Calculations on cesium silicofluoride (Fm-3m) (constrained to the Tl2SiF6 lattice) with LDA yield an electron effective mass of 0.48 m_e.

With PBE, we obtain for Hg2STe (P-4m2) ((001) in-plane biaxial strain of -0.5%) a volume of 31.7 Å³ per atom.

With PET-OMAD-S (machine-learned potential), we obtain for the tantalum niobium nitride TaNb3N4 (P3m1) (under 9 GPa) a volume of 10.3 Å³ per atom.

With r²SCAN, we obtain for Heusler LiAg2In (Fm-3m) an electronic density of states near the Fermi level (within about 0.2 eV) of 0.265 states/eV per atom and a mean magnitude of the group velocity on the Fermi surface of 13.02 10⁵ m/s.

Calculations on the hafnium vanadium nitride HfVN2 (P4/mmm) (FM) with r²SCAN+rVV10 (remark: doubtful) yield a largest local spin magnetic moment μ_spin of 1.785 μB.

With GFN1-xTB (tight binding), we obtain for hcp elemental tin (P63/mmc) a volume of 20.0 Å³ per atom. Experiment gives Sn (I41/amd) a volume of 27.05 Å³/atom (diffraction).

With HSE06@PBE, we obtain for CsKH6SnO6 (R3) (+3% biaxial strain in the (0001) plane, other dimensions held) a computed electronic band gap of 5.34 eV.

Calculations on HgZnS2 (R3m) (-2.4% biaxial strain in the (11-20) plane) with CHGNet 0.3.0 (machine-learned potential) yield a volume of 23.1 Å³ per atom.

With PET-MAD-S 1.6+D3(BJ) (machine-learned potential), we obtain for Zn2SeS (P-4m2) a volume of 20.8 Å³ per atom.

Calculations on the barium lead tin oxide BaPb2Sn3O9 (P4/mmm) (uniaxial [110] strain of +4.5%, laterally clamped) with SevenNet-l3i5 (machine-learned potential) yield a strain energy Es of 20.81 meV/atom and a uniaxial stress (+ tensile, − compressive) of 9.982 GPa.

Calculations on CdGe2CuO4 (Pmm2) (under 6 GPa) with LDA yield an electronic density of states near the Fermi level (within about 0.2 eV) of 0.352 states/eV per atom.

Calculations on the magnesium zinc chloride MgZnCl4 (C2/m) with PBEsol+D3 yield an electron effective mass of 0.41 m_e.